{"compound": "rhombohedral MgCd₂Zn₂Te₅", "space_group": "R3m, No. 160", "method": "LDA", "remark": "doubtful: it includes the strain energy of another functional's geometry", "heat of formation [eV/atom]": -0.35}
{"compound": "rhombohedral MgHg₂ZnTe₄", "space_group": "R3m, No. 160", "method": "PBEsol", "remark": "doubtful", "average lattice thermal conductivity at 300 K [W/m·K]": 1.496, "in-plane (⊥ c) lattice thermal conductivity at 300 K [W/m·K]": 1.820, "c-axis κ_lat at 300 K [W/m·K]": 0.847, "mean phonon thermal conductivity κph at 300 K, excluding phonon-isotope scattering [W/m·K]": 1.509}
{"compound": "BeSnPAs", "space_group": "I212121", "method": "WC", "calculated band gap Eg [eV]": 0.68}
{"compound": "tetragonal CaPtSiGe₂", "space_group": "I4mm, No. 107", "method": "PBEsol+SOC", "electronic DOS in a window of about ±0.2 eV centered on the Fermi energy [states/eV per atom]": 0.311}
{"compound": "cubic MnGa₄", "space_group": "Im-3m, No. 229", "system": "under biaxial strain of +1% in the (111) plane", "method": "PBEsol", "V/N [Å³ per atom]": 17.0}
{"compound": "rhombohedral BaInPdCd", "space_group": "R3m, No. 160", "method": "HSE06", "bulk elastic modulus [GPa]": 40}
{"compound": "monoclinic SrPtP₂", "space_group": "P2/m, No. 10", "method": "HISS", "V/N [Å³ per atom]": 21.6}
{"compound": "YZrSb", "space_group": "P4/nmm", "method": "r²SCAN+rVV10", "remark": "doubtful: it includes the strain energy of another functional's geometry", "heat of formation [eV/atom]": -0.98}
{"compound": "Na2Ga2O2SSe", "space_group": "Pm", "system": "+2% biaxial strain in the (001) plane, other dimensions held", "method": "r2SCAN", "ΔE vs. the undeformed cell [meV/atom]": 5.496, "mean biaxial stress (tension positive) [GPa]": 2.212}
{"compound": "trigonal CsAg₃Se₂", "space_group": "P-3m1, No. 164", "expt.": "CsAg3Se2 (C2/m): volume = 26.02 Å³/atom (diffraction)", "method": "r2SCAN", "V/N [Å³ per atom]": 33.9}
{"compound": "hexagonal ZrNi₃Si₂", "space_group": "P6/mmm, No. 191", "method": "r2SCAN", "remark": "doubtful", "Voigt–Reuss–Hill shear modulus [GPa]": 119.5, "Young's modulus E in the Hill approximation [GPa]": 298.0, "C11 [GPa]": 341.0, "C12 [GPa]": 100.6, "C13 [GPa]": 116.3, "C33 [GPa]": 430.8}
{"compound": "hexagonal TiRu₇", "space_group": "P-6m2, No. 187", "method": "r2SCAN", "electronic DOS in a window of about ±0.2 eV centered on the Fermi energy [states/eV per atom]": 0.957}